First-principles data

KS2Y (R-3m), -1.5% uniaxial strain along [1-100] / MACE-MPA-0 (machine-learned potential) / volume 26 Å³/atom; vs experimental value: unstrained KS2Y (R-3m): volume = 25.54 Å³/atom (293 K, diffraction)
As2Ga3P (P6_3mc), +0.8% biaxial strain in the (10-10) plane / PBEsol / volume 22 Å³/atom
Al2O6SnZn (P-3m1), +1% biaxial strain in the (0001) plane / PBE+D3(BJ) / volume 11 Å³/atom
GeSi (Pmma), +1.2% uniaxial strain along [001] / PBE / volume 22 Å³/atom
hexagonal-diamond Ge (P6_3/mmc), +1.5% biaxial strain in the (0001) plane / Tersoff (force field) / volume 23 Å³/atom; vs experimental value: unstrained Ge (Fd-3m): volume = 22.64 Å³/atom (298 K, diffraction)
CGe2Si (Pmm2), at 6 GPa / PET-MAD-S 1.6 (machine-learned potential) / volume 16 Å³/atom
TaPI (P-6m2), P-6m2 order with 35% unlike pairs / PBE+D3(BJ) / volume 22 Å³/atom
wurtzite CdS (P63mc) / LDA / volume 24 Å³/atom; vs experimental value: volume = 25.12 Å³/atom (diffraction)